In experiments on SiO2 (amorphous), the ionisation energy is 9.4 eV. With HSE06@PBE, we obtain for the (100) surface of stishovite (SiO2) (P42/mnm) (12.7 Å film) an ionization potential (IP) of 9.95 eV.

With LDA, we obtain for a sheet of AlIn4GaTe3Se3 (remark: doubtful) an ionization potential (IP) of 5.68 eV.

Calculations on an isolated sheet of monoclinic MoWS2Se2 (Cm) (3-layer stack) with PBE+D3(BJ) (remark: doubtful) yield an ionization potential (IP) of 5.05 eV.

Calculations on the (001) surface of rock-salt RbF (Fm-3m) (14.0 Å film) with WC yield an ionization potential (IP) of 5.74 eV.

Calculations on a (11-20)-oriented rhombohedral Ga2S3 surface (R-3) (9.3 Å thin film) with HSE06@PBE (remark: doubtful: the cells may differ in a second way, such as a distortion that only some of them made, so their differences needn't come from the stated change) yield an ionization potential (IP) of 6.91 eV.

In the lab, WS2 (R3m) shows an ionisation energy of 5.74 eV (film, 1 layer). With PBEsol+D3(BJ)-ATM+SOC, we obtain for an isolated sheet of 3R-WS2 (2-layer stack) (remark: doubtful) an ionization potential (IP) of 5.08 eV.

Calculations on a sheet of WMoS2Te2 (Cm) (3 layers) with HSE06@PBE yield an ionization potential (IP) of 5.05 eV.

With GGA-PBEsol, we obtain for a (11-20)-oriented wurtzite MgTe surface (11.4 Å thin film) an ionization potential (IP) of 5.89 eV.

As measured, InP (F-43m) has an ionisation energy of 5.85 eV. Calculations on the (10-10) surface of wurtzite InP (P63mc) (14.4 Å film) with GGA-PBE yield an ionization potential (IP) of 5.29 eV.

Calculations on an isolated sheet of rhombohedral Sb2Se2Te (R-3m) (1 monolayer) with HSE06 yield an ionization potential (IP) of 5.79 eV.

With WC, we obtain for a (11-20)-oriented trigonal MoSi3C4 surface (P3m1) (6.2 Å thin film) an ionization potential (IP) of 4.88 eV.

With WC, we obtain for the (001) surface of rock-salt YN (Fm-3m) (12.3 Å film) an ionization potential (IP) of 2.95 eV.

With HSE06@PBE, we obtain for a (100)-oriented orthorhombic AuKS surface (Cmcm) (15.7 Å thin film) an ionization potential (IP) of 5.03 eV.

With HSE06@PBE, we obtain for a (010)-oriented monoclinic GeSiO4 surface (P2_1/c) (6.6 Å thin film) an ionization potential (IP) of 9.86 eV.

Calculations on the (001) surface of InI (Cmcm) (9.3 Å film) with HSE06@PBE yield an ionization potential (IP) of 5.62 eV.

With AM05, we obtain for a sheet of In5GaTe2Se4 an ionization potential (IP) of 5.53 eV.

Calculations on an isolated sheet of trigonal PtS2 (P-3m1) (2-layer stack) with GGA-PBE yield an ionization potential (IP) of 5.49 eV.

Calculations on a (001)-oriented monoclinic Ag2CO3 surface (P2_1/m) (15.0 Å thin film) with PW91 yield an ionization potential (IP) of 6.14 eV.

With PBE+D3(BJ), we obtain for the (001) surface of RbSO2F (P21/m) (13.6 Å film) an ionization potential (IP) of 6.28 eV.

Calculations on the (11-20) surface of 2H-CuAlO2 (P63/mmc) (4.3 Å film) with optB88-vdW yield an ionization potential (IP) of 5.05 eV.

Calculations on a (100)-oriented orthorhombic NbScSi2 surface (Pmn2_1) (3.7 Å thin film) with LDA yield an ionization potential (IP) of 4.04 eV.

Calculations on a (100)-oriented orthorhombic In3N2As surface (Imm2) (7.5 Å thin film) with GGA-PBEsol yield an ionization potential (IP) of 5.04 eV.

Calculations on a (11-20)-oriented rhombohedral GaInNAs surface (R3m) (5.6 Å thin film) with GGA-PBE yield an ionization potential (IP) of 4.70 eV.

Calculations on the (110) surface of Ba2AgSb (Fm-3m) (11.6 Å film) with HSE06@PBE yield an ionization potential (IP) of 2.88 eV.

Measurements on CdS (P63mc) find an ionisation energy of 7.26 eV (photoemission). Calculations on a (11-20)-oriented wurtzite CdS surface (6.2 Å thin film) with GGA-PBE yield an ionization potential (IP) of 6.06 eV.

Calculations on an isolated sheet of In6TeSe3S2 with r2SCAN+D3(BJ) (remark: doubtful) yield an ionization potential (IP) of 6.38 eV.

With PBEsol+D3, we obtain for a (11-20)-oriented trigonal AlIn2PAs2 surface (P3m1) (4.2 Å thin film) an ionization potential (IP) of 5.39 eV.

Calculations on a sheet of Sb4S3Se3 (P2/m) (2 layers) with LDA yield an ionization potential (IP) of 5.37 eV.

Calculations on a sheet of In2SeS (R3m) (4 layers) with PBE+D3(BJ) (remark: doubtful) yield an ionization potential (IP) of 5.89 eV.

With rev-vdW-DF2, we obtain for the (11-20) surface of Al2PAs (R3m) (7.9 Å film) an ionization potential (IP) of 5.77 eV.

With HSE06, we obtain for a (100)-oriented orthorhombic Sn2SSe surface (Pmn2_1) (4.1 Å thin film) an ionization potential (IP) of 5.31 eV.

Measurements on SnSe (orthorhombic (GeS-type, Pnma)) find an ionisation energy of 4.92 eV ((100) face, XPS secondary cut-off). Calculations on an isolated sheet of alpha-SnSe (Pnma) (1 monolayer) with rev-vdW-DF2 yield an ionization potential (IP) of 4.50 eV.